r²SCAN predicts that cubic RhSn2 [Fm-3m, No. 225] has a shear modulus G of 31 GPa and a Young modulus of 86 GPa.
a study of an altermagnet's splitting in HSE06 (with r2SCAN's k-mesh correction) gives monoclinic CrVO(PO4) [C2/c, No. 15] (remark: from a coarse k-mesh) an average altermagnetic splitting ⟨ΔE⟩ from HSE06 of 0.072 eV.
PBE predicts that RbAu [Fm-3m] has a mass density of 5.18 g/cm³ and a crystal binding energy relative to isolated atoms of 2.17 eV atom⁻¹. In the lab, RbAu (CsCl type, Pm-3m) shows a density of 6.78 g/cm³.
HSEsol gives orthorhombic CdBrF [Pnma, No. 62] a magnetic moment per atom of 0.00 μB/atom.
r²SCAN predicts that orthorhombic Na2Co2O5 [Ccc2, No. 37] has a formation energy from the elements of -1.28 eV atom⁻¹.
r2SCAN+U+rVV10 predicts that hexagonal CoPO3F [P63mc, No. 186] has a magnetic moment per atom of 0.00 μB/atom.
r²SCAN predicts that orthorhombic perovskite YGaO3 (non-spin-polarized) has a formation energy from the elements of -3.00 eV atom⁻¹.
r²SCAN predicts that wurtzite BeTe [P63mc, No. 186] has a formation energy from the elements of -0.46 eV atom⁻¹.
PBE gives SmVO4 [I41/amd] a cell volume per atom of 14.4 A^3/atom. In the lab, SmVO4 (I41/amd) shows a volume of 13.89 Å³/atom (diffraction).
r2SCAN+U fit to orders gives orthorhombic MgMn2(BO3)2 [P21212, No. 18] (transition: Néel) a T_N^MF (total-energy mapping) of 55 K, a Weiss temperature θ from a fit to spin-configuration energies of -68 K, a spin-wave bandwidth from exchange constants fitted to magnetic orderings of 7 meV and a spin-wave speed c from a spin model fitted to the energies of magnetic orderings of 1.1 km/s.
r2SCAN+rVV10 gives tetragonal CsTl2NbS4 [I-42m, No. 121] a mass density of 5.19 g/cm³, a decomposition energy ΔEd (compound minus competing phases) of 19 meV per atom and a crystal binding energy relative to isolated atoms of 4.07 eV atom⁻¹.
r²SCAN predicts that MnVO3-II has a mass density of 5.21 g/cm³, a decomposition energy ΔEd (compound minus competing phases) of 51 meV per atom, a crystal binding energy relative to isolated atoms of 5.64 eV atom⁻¹ and a D(EF) of 0.26 per eV per atom.